{"formula": "hexagonal Cu₂Sn intermetallic", "sg": "P6₃/mmc, no. 194", "xc": "r²SCAN+rVV10", "volume per atom [Å3/atom]": 15}
{"formula": "triclinic Zn₂GaSe₃I", "sg": "P1, no. 1", "xc": "r²SCAN+rVV10", "volume per atom [Å3/atom]": 26}
{"formula": "Rh6Ge4Bi", "sg": "P-6m2", "case": "(10-10) surface", "xc": "learned potential, on a structure that it relaxed and DFT didn't", "ΔE_ads of O* (MLFF energy, MLFF-optimised geometry) [eV]": 1.02, "MLIP adsorption energy difference (N minus O) at MLIP-optimized geometries [eV]": 0.12}
{"formula": "rhombohedral Re₄As₆Se₃", "sg": "R3m, no. 160", "xc": "r2SCAN meta-GGA", "heat of formation [eV atom⁻¹]": -0.2}
{"formula": "isolated Ti center in Y₂O₃:Ti for Δμ(O) = −3.3 eV", "xc": "VASP (HSE06 single points, Freysoldt)", "relaxation energy (1st e⁻) [eV]": 1.00, "optical detrapping energy of the first captured electron [eV]": 3.00, "binding energy (BE) [eV]": 0.000}
{"formula": "cubic perovskite CsSrCl₃", "xc": "HSE06 hybrid DFT", "theoretical smallest direct band-gap energy E_g,dir [eV]": 6.53}
{"formula": "GaSb with 10^18.1 silicon dopant atoms per cubic centimetre, synthesized at 520 °C with the anion share set to 0", "xc": "Our DFT code (r²SCAN)", "common logarithm of the number of holes per cubic centimeter": 19.59, "E_A − E_V [eV]": 0.0101, "thermodynamic supersaturation [eV]": -0.574}
{"formula": "ZrO2: monoclinic ZrO2 with 2 C and 1 Y added, and 1 Zr removed, in charge state −1, structure 88120d", "xc": "Our DFT code (PBEsol)", "total energy change from the initial state [eV]": 0.04}
{"formula": "orthorhombic TaO₂Cl", "sg": "Cmcm, no. 63", "xc": "r²SCAN+rVV10", "self-trapped hole level depth [eV]": 1.68, "self-trapping energy of the hole polaron [eV]": 0.66}
{"formula": "tetragonal TiNiCu intermetallic", "sg": "I4mm, no. 107", "xc": "r2SCAN meta-GGA", "D_calc [g/cm^3]": 7.46, "signed distance to the hull of all other phases (positive above) [meV atom⁻¹]": -23, "cohesive energy [eV atom⁻¹]": 4.72, "density of states at the Fermi level [per eV per atom]": 0.43}
{"formula": "tetragonal Sr₂ZnSi₂O₇", "sg": "P-42₁m, no. 113", "xc": "TASK", "theoretical min. direct gap minus E_g (TASK mGGA) [eV]": 0.30}
{"formula": "CsCl-type SrTe", "measured": "SrTe (Fm-3m): smallest direct gap 3.6 eV (optical spectroscopy)", "xc": "HSE06 hybrid DFT", "theoretical smallest direct band-gap energy E_g,dir [eV]": 1.06}